DFT results

tetragonal indium(III) antimonide (I4/m), on the lattice of InBi
functional: r2SCAN meta-GGA
remark: without LO-TO splitting
highest phonon wavenumber at q = 0 (without LO–TO splitting): 117 cm-1
lab value: unstrained InSb (zinc blende, F-43m): highest zone-centre phonon = 180 cm⁻¹ (Raman spectroscopy)

tetragonal ordered NbNiSi$_{0.25}$Ge$_{0.75}$ (I4mm), +1.5% uniaxial strain along [110]
functional: DFT (PBEsol)
remark: without LO-TO splitting
highest phonon wavenumber at q = 0 (without LO–TO splitting): 398 cm-1